Calculated properties

When monoclinic AgInSeTe in Cc is calculated with r2SCAN, the volume is 30.9 Å^3/atom. When Zn substituting for Ga (10-fold site) in ScFeGa3 in Pm-3m (1 in 18) is calculated with r2SCAN, the density of states within about 0.4 eV of the Fermi energy is 0.481 states/eV per atom, the spin polarization near the Fermi level is -27.12 %, the M_tot per cell is 10.76 μ_B and the maximum local spin moment is 2.120 μ_B. When a sheet of InTe in R-3m (2 layers) is calculated with HSE06+D3, the calculated direct band gap is 1.588 eV and the harmonic average of the effective mass of holes over crystal directions is 2.359 m_e. Experimentally, InTe (P63/mmc) has a band gap of 2.1 eV (film, 1 layer, scanning tunnelling spectroscopy). We ran HSE06 on a tetragonal Al₄HfTi₂(101) slab in I4/mmm (16.6 Å film) (remark: doubtful: it includes the strain energy of another functional's geometry) and found that its surface energy σ is 1.88 J m-2. When a neutral Ga vacancy in BaCa2Zn2Ga2 in R-3m (28-atom cell) is calculated with HSE12 (remark: doubtful: the average over energy may be far from the value at the Fermi level itself, and can even change the other way), the density of states within about 0.4 eV of the Fermi energy is 0.323 states/eV per atom. We ran r2SCAN on a neutral Cu vacancy (site 2 of 2) in Cu2CdIn2Se5 in P1 (30-atom cell) and found that its avg. 1NN radial relaxation around the defect (+ outward, − inward) is -0.045 angstrom and its largest displacement magnitude among host-lattice atoms is 0.082 angstrom. We ran HSE06 on a thortveitite-type manganese pyroarsenate(110) slab (15.7 Å film) (remark: not the ground state) and found that its EA is 3.74 eV. We ran TM on triclinic Al₃AsNP in P1 and found that its calculated E_gap (HOMO-LUMO) is 0.000 eV. When a trigonal BaCuO₆Te(112̄0) slab in P312 (7.7 Å film) is calculated with SevenNet-0 (machine-learned potential), the surface energy σ is 0.69 J m-2. When a hexagonal GaZr₂(101̄0) slab in P6₃/mmc (8.3 Å film) is calculated with r2SCAN+D3(BJ), the surface energy σ is 2.32 J m-2. We ran PBEsol on Sr2AgZn4Ga3 in C222 and found that its a-axis lattice constant is 6.176 angstrom, its cell length b is 6.179 angstrom and its c is 10.48 angstrom. We ran PBE0 on substitutional Cu on the Ag site (Cu_Ag) in monoclinic AgAuK₂O₄ in Pm (1 in 4) and found that its calculated max. energy gap near EF is 3.134 eV and its calculated E_gap (HOMO-LUMO) is 3.134 eV. We ran LDA on the (100) surface of LaAgCuGe2 in I-4m2 (4.3 Å film) and found that its density of states within about 0.2 eV of the Fermi energy is 0.509 states/eV per atom. We ran r2SCAN on substitutional Mn on the Sc site (Mn_Sc) (site 1 of 2) in orthorhombic O₅Sc₂Ti in Cmc2₁ (1 in 12) and found that its a-axis lattice constant is 3.836 angstrom, its cell length b is 10.06 angstrom, its c is 10.28 angstrom, its ⟨dNN⟩ (dopant site, 6-fold coordination) is 2.054 angstrom and its ΔV/V (per-atom volumes) is -0.662 %. We ran HSE06 on a (100) film of HfTaSi (about 11 Å thick (on the ordered crystal's own axes), with Mo for the outermost Ta) and found that its calculated band gap is 0.00 eV. We ran SevenNet-l3i5 (machine-learned potential) on a neutral vacant Se site (Va_Se) (site 1 of 2) in monoclinic Pb₃SSe₂ in P2₁/m (24-atom cell, from the pure elements) and found that its energy of formation is 1.92 eV.